Simulation summary

When W3Ni3Si2P (space group P-62m) is calculated with r2SCAN, the volume is 12.4 Å³ per atom.
When MgMnBi (space group P2_1/m) is calculated with r2SCAN, the ρ is 7.06 g/cm3, the E_coh is 2.52 eV/atom and the electronic DOS g(EF) is 0.45 per eV per atom.
We ran rev-vdW-DF2 on GeHF3 (space group R3m) and found that its magnetic moment is 0.00 μB/atom.
When SrAl2Se4 (space group Cccm) is calculated with r2SCAN+rVV10, the volume is 26.5 Å³ per atom.
We ran r2SCAN+U on Cs3NiO2(O2)2 (space group P-1) and found that its volume is 22.9 Å³ per atom.
We ran r2SCAN on CaPt6B4 (space group P-3m1) and found that its formation energy is -0.45 eV/atom.
When TbAgS2 (space group P-42_1m) is calculated with HSE06 (remark: 4f levels left out), the calculated energy band gap is 2.19 eV.
When Li2RhAs (space group P4/nmm) is calculated with r2SCAN (remark: the magnetic order is undecided), the magnetic moment is 0.00 μB/atom.
When CsKYTaO5 (space group P4/nmm) is calculated with r2SCAN, the volume is 16.8 Å³ per atom.
When CsCuCdS2 (space group Cmme) is calculated with r2SCAN+rVV10, the modulus of elasticity in shear is 12 GPa and the Young's modulus (Y) is 31 GPa.
We ran r2SCAN+U on Mn3Fe2O2F8 (space group P21/c) and found that its ρ is 4.17 g/cm3 and its ΔE vs. competing phases is 28 meV/atom.
When Re3BC (space group P63mc) is calculated with r2SCAN, the bulk elastic modulus is 401 GPa.
When dittmarite-type KNiPO4·H2O is calculated with r2SCAN+U+rVV10, the magnetic moment is 0.00 μB/atom.
We ran evGW0 on barytocalcite BaCa(CO3)2 and found that its calculated energy band gap is 8.51 eV.
We ran r2SCAN+U on Rb2CoCl6 (space group Fm-3m) and found that its electronic DOS g(EF) is 0.696 per eV per atom.
We ran r2SCAN on ZrGeSb (space group P4/nmm) and found that its ρ is 7.45 g/cm3 and its electronic DOS g(EF) is 0.32 per eV per atom.
When GdIrIn (space group P-62m) is calculated with r2SCAN, the magnetic moment is 0.00 μB/atom.
We ran r2SCAN+rVV10 on RbAgMn3Se4 (space group P2) and found that its calculated minimum direct band gap is 1.86 eV.
When Sr2PO3F3 (space group Cc) is calculated with HSE06, the calculated minimum direct band gap is 7.43 eV.
We ran r2SCAN+rVV10 on Ba2AuN (space group Fd-3m) and found that its volume is 27.8 Å³ per atom.
We ran PBE0 on CsSbF6 (space group R-3m) and found that its calculated energy band gap is 8.68 eV.
When calcite-type CdCO3 is calculated with r2SCAN+rVV10, the magnetic moment is 0.00 μB/atom.
We ran r2SCAN+D4 on C6S8 (space group P-1) and found that its volume is 19.3 Å³ per atom. In the lab, C6S8 (P-421c) shows a volume of 19.42 Å³/atom (293 K, diffraction).
When KBa2Te2 (space group P4/nmm) is calculated with r2SCAN+rVV10, the ρ is 3.77 g/cm3, the ΔE vs. competing phases is 62 meV/atom, the E_coh is 3.70 eV/atom and the electronic DOS g(EF) is 0.44 per eV per atom.